Simulation summary

double perovskite Cs2AgInBr6 (space group Fm-3m)
functional: LDA (VWN)
calculated band gap Eg: 0.00 eV
experimental value: optical gap 2.36 eV (powder, diffuse reflectance)

KNaGa2Te4 (space group I422), +1% uniaxial strain along [110]
functional: DFT (PBEsol)
lowest ω_opt(Γ) (< 0 if imaginary): 48.89 cm-1

Li3Fe3NiO8 (space group R-3m)
functional: DFT (PBEsol)
magnetization M: 0.20 μB/atom

tetragonal zirconia
functional: r2SCAN meta-GGA
remark: doubtful
orientationally averaged effective hole mass (harmonic average): 1.583 m₀